We ran rigid-ion Morse (force field) on BaFe2SnO6 in R32 (remark: without LO-TO splitting) and found that its highest-frequency Γ mode without LO–TO splitting is 819 cm-1.
When cubic perovskite rubidium lead triiodide is calculated with MACE-MPA-0+D3(BJ) (machine-learned potential), the longitudinal acoustic velocity (polycrystalline average) is 2.423 km s⁻¹, the transverse elastic wave velocity in the polycrystal is 1.197 km s⁻¹ and the Debye temperature (elastic) is 108.6 K.
When GaAs in F-43m (on the lattice of GaP) is calculated with PBE+SOC, the calculated minimum direct energy gap is 1.027 eV. In the lab, unstrained GaAs (F-43m) shows a band gap of 1.43 eV (bulk).
We ran PBE+D3(BJ) on WSSe in P3̄m1 (+2% axial strain in the [112̄0] direction) and found that its cell volume per atom is 18.9 Å³/atom.
When CoRu₃Si₄ in Pm (external pressure of 4 GPa) is calculated with DFT (PBE), the density of states within about 0.2 eV of the Fermi energy is 0.605 states/eV per atom, the spin polarisation near the Fermi level is -1.19 % and the maximum atom-resolved spin moment is 0.460 Bohr magnetons.
We ran PET-OMat-S (machine-learned potential) on Si₇C in Amm2 (-3.6% (001) biaxial strain, out-of-plane dimension fixed) and found that its energy difference ΔE with respect to the unstrained lattice is 34.50 meV/atom and its direction-averaged in-plane stress σip (positive for tension) is -9.301 GPa.
When Cs₂TaNbO₆ in Fm3̄m is calculated with DFT (PBE), the compression modulus is 170 GPa.
We ran DFT (PBEsol) on Sr₂HfTiO₆ in Amm2 and found that its enthalpy of formation is -3.37 eV/atom.
When Li₉Ge₄ in P6₃/mmc (+1.2% axial strain in the [0001] direction) is calculated with PET-MAD-S 1.6 (machine-learned potential), the cell volume per atom is 15.7 Å³/atom. Experimentally, unstrained Li9Ge4 (Cmcm) has a volume of 16.61 Å³/atom (diffraction).
When antiperovskite La₃InN (-3% (001) biaxial strain, out-of-plane dimension fixed) is calculated with MACE-MPA-0 (machine-learned potential), the frequency of the lowest Γ-point optical mode (negative values denote imaginary frequencies) is 37.31 cm-1.
We ran DFT (PBEsol) on GeHfO₃ in Pm3̄m (remark: doubtful) and found that its enthalpy of formation is -2.14 eV/atom.
When calcium phosphide in P3̄m1 is calculated with AM05, the electron effective mass is 0.60 mₑ.
We ran DFT (PBE) on GeSi₄C₄Sn in R3m (+1.6% (0001) biaxial strain, out-of-plane dimension fixed) and found that its density of states within about 0.2 eV of the Fermi energy is 0.118 states/eV per atom and its direction-averaged in-plane stress σip (positive for tension) is 5.049 GPa.
When a sheet of PbSn3O4 is calculated with DFT (PBE) (remark: doubtful: it includes the strain energy of another functional's geometry), the enthalpy of formation is -1.19 eV/atom.
When SrPbSe2 in R-3m (on the lattice of CaPbSe2) is calculated with DFT (PBEsol), the frequency of the lowest Γ-point optical mode (negative values denote imaginary frequencies) is 71.93 cm-1.
When Ca2ZrHfO6 in P4/mmm is calculated with HSE06@PBE, the calculated minimum direct energy gap is 5.362 eV.
When geikielite (magnesium metatitanate) (-3% axial strain in the [112̄0] direction) is calculated with DFT (PBEsol), the a-axis lattice constant is 5.062 Å, the lattice parameter c is 13.94 Å, the crystallographic density Dx is 3.957 g/cm3, the mean distance to the closest neighbouring atom is 1.888 Å, the minimum first-shell distance around Mg is 2.019 Å and the maximum distance from Mg to its first-shell neighbors is 2.180 Å. Experiment gives unstrained MgTiO3 (R-3) a density of 4 g/cm³. Experiment gives unstrained MgTiO3 (ilmenite, R-3) a = 5.054, c = 13.898 Å (ceramic, hexagonal setting, X-ray diffraction).
When MnSe2O6 in P21/c is calculated with r²SCANh, the maximum atom-resolved spin moment is 2.905 Bohr magnetons.
When Ba₂ZrSnO₆ in P4/mmm is calculated with B3LYP, the calculated band gap is 4.16 eV. Measurements on BaZr0.5Sn0.5O3 (alloy, Pm-3m) find a band gap of 4.2 eV (UV-vis diffuse reflectance at room temperature).
We ran DFT (r2SCAN) on MgScAgTl in F4̄3m and found that its cell volume per atom is 20.6 Å³/atom.
When TaWSi4 in Cmmm is calculated with DFT (r2SCAN), the density of states within about 0.2 eV of the Fermi energy is 0.224 states/eV per atom.
When AgZn2GaO4 in P2/m (at 6 GPa) is calculated with HSE06@PBE, the calculated minimum direct energy gap is 2.664 eV.
When CrCS in Pmn2₁ ((001) in-plane biaxial strain of +1.6%) is calculated with DFT (PBEsol), the density of states within about 0.2 eV of the Fermi energy is 0.666 states/eV per atom, the energy difference ΔE with respect to the unstrained lattice is 4.531 meV/atom and the direction-averaged in-plane stress σip (positive for tension) is 3.942 GPa.
When TiPtS4 in P2/m is calculated with r²SCAN+rVV10, the calculated band gap is 0.69 eV.